AlNb$_4$C$_2$ in Cmcm, No. 63, (1 3 0) surface by the study of adsorption in HSE06+D4 (starting from r2SCAN's structures) => hydrogen adsorption energy E$_{ads}$ at the HSE06-D4 level -1.51 eV, chlorine adsorption energy E$_{ads}$ at the HSE06-D4 level -2.93 eV, E$_{ads}$(H) − E$_{ads}$(Cl) (HSE06+D4) 1.42 eV
Ni$_3$B in Pnma, No. 62 by a learned potential, at 300 K with vibrations, on a structure that the potential relaxed and DFT didn't => vibrationally corrected equilibrium volume at 300 K (machine learning interatomic potential) 9.34 A^3/atom [experiment: volume 9.48 Å³/atom (293 K, diffraction)]
Ni$_3$Pu$_2$Si in P6$_3$/mmc, No. 194 by r2SCAN meta-GGA => rms Fermi velocity 1.40 10⁵ m/s, a-axis plasma frequency 1.46 eV, ω$_p$ (E ∥ b) 1.46 eV, c-axis plasma frequency 1.83 eV
MgGeO$_3$ ilmenite, (0001) surface by r2SCAN+U => E$_{vac}$ − E$_{VBM}$ 5.84 eV
LaSI in Pbca, No. 61 by a fit to the RPA's screening (on r2SCAN's bands) => reciprocal screening length 1.23 Å⁻¹
ScY$_4$Si$_2$B$_8$ in P4/mbm, No. 127, (1 0 3) surface by r2SCAN meta-GGA => surface energy γ 1.93 J/m²
K2Pb2O3 in I213 by r2SCAN meta-GGA => elastic shear modulus 15 GPa, elastic modulus (E) 38 GPa
Ca2HgSe3 in Cc by DD-r2SCANH with spin-orbit coupling => bandgap difference (lowest direct − fundamental, DD-r2SCANH) 0.04 eV